Crystal  Symmetry  Method  Bulk modulus [GPa]  experimental value
mullite-type BiMn2O5  -  revTPSS, Reuss's bound, as under hydrostatic pressure  145  bulk modulus = 138 GPa (synchrotron powder XRD in diamond anvil cell)
RbTi2(PO4)3  R-3c  rev-vdW-DF2, Reuss's bound, as under hydrostatic pressure  113  bulk modulus = 104 GPa (R-3c, single crystal, high-pressure single-crystal XRD)
BaMnF4  Cmc21  PBE+U  52  -
delafossite palladium cobaltate  -  PBE+U, Reuss's bound, as under hydrostatic pressure  195  bulk modulus = 224 GPa (3-layer polytype, powder, high-pressure XRD to 10 GPa)
tetragonal barium molybdate  -  r2SCAN0  66  bulk modulus = 56 GPa (scheelite, high-pressure synchrotron powder X-ray diffraction)
BGO (bismuth germanate)  -  r²SCAN  58  -
LuNi2B2C (lutetium nickel borocarbide)  I4/mmm, No. 139  vdW-DF3-opt2  198  -
tephroite (manganese orthosilicate)  -  SCAN  132  bulk modulus = 131 GPa (olivine)
KTaO3 (potassium tantalate)  Pm-3m, No. 221  r²SCAN  209  bulk modulus = 235 GPa (cubic perovskite, adiabatic)
rock salt yttrium monosulfide  -  PBE  95  bulk modulus = 96.95 GPa (single crystal, from ultrasonic single-crystal elastic constants)
orthorhombic tin selenide  Pnma, No. 62  AM05  31  bulk modulus = 39.8 GPa (GeS-type orthorhombic (Phase I), powder, 300 K, EOS fit to synchrotron XRD P-V data)
Na3Li(SO4)2·6H2O  R3c, No. 161  revPBE  22  -